Computed values

crystal; space group; case; expt.; method; remark; V/N [Å3/atom]
Na3Mn2BiO6; C2/m; at 5 GPa; -; DFT (PBEsol); -; 12
GaN6Sc5; C2/m, monoclinic; +2% biaxial strain in the (001) plane; -; DFT (r2SCAN); -; 12
CoIrSi4; R-3m, rhombohedral; -; -; MACE-MPA-0 (machine-learned potential); -; 14
Ge6Hf2Ta; C222, orthorhombic; -; -; DFT (PBEsol); -; 17
Al2As3Ga2N; Cm, monoclinic; -; -; DFT (r2SCAN); -; 19
Ti5Si; Cmmm; at 5 GPa; -; DFT (PBEsol); doubtful: it relaxed to a cell whose proportions differ from the given one's by over 8%; 15
C10H10Br2O2; Cc, monoclinic; -; volume 11.84 Å³/atom (295 K, diffraction); rVV10; -; 11
CaGe2O8Pb3; C2, monoclinic; +1% uniaxial strain along [010]; -; hybrid DFT (HSE06); -; 16
CoRh6Pd; P4/mmm; -; -; PET-OMat-S (machine-learned potential); -; 14
Cd5HgO6; C2/m, monoclinic; +1.6% biaxial strain in the (001) plane; -; optB88-vdW; -; 14
As2BIn2Sb; Imm2, orthorhombic; -0.5% uniaxial strain along [100]; -; DFT (r2SCAN); -; 25
Nb3S4Se4Ti; P3m1, trigonal; at 3 GPa; -; rVV10; -; 20
C21H12OSe2; P2/c, monoclinic; -; -; rVV10; doubtful: the cells may differ in a second way, such as a distortion that only some of them made, so their differences needn't come from the stated change; 11
HfSeSi; P4/nmm, tetragonal; -1% biaxial strain in the (100) plane; unstrained HfSeSi (P4/nmm): volume 18.27 Å³/atom (diffraction); DFT (r2SCAN); -; 18
AlGa2SbSe3; Cm, monoclinic; -; -; DFT (r2SCAN); -; 27
MoS5SeSn2; P3m1, trigonal; -; -; rev-vdW-DF2; -; 22
Hf2Co2Ag; P4/mbm; -; -; r2SCAN+rVV10; -; 16
In4AlN5; Cm; -1% biaxial strain in the (001) plane; -; PET-OMat-S+D3(BJ) (machine-learned potential); -; 14
AsB2Sb; Cm, monoclinic; -; -; DFT (r2SCAN); -; 16
W2Mo2S5Te3; P3m1; -0.8% uniaxial strain along [11-20]; -; rev-vdW-DF2; -; 20
γ-Si3N4; Fd-3m; +1.5% biaxial strain in the (111) plane; unstrained Si3N4 (P63/m): volume 10.39 Å³/atom (200 K, diffraction); TM; -; 8
Al5Ni3; C2/m, monoclinic; +3% biaxial strain in the (001) plane; -; EAM (force field); -; 13
AgRu3Y2; R-3m, rhombohedral; -; -; BEEF-vdW; -; 19
AuLuPd3; P1, triclinic; P1 order with 39% unlike pairs; -; PET-OMAD-S (machine-learned potential); -; 17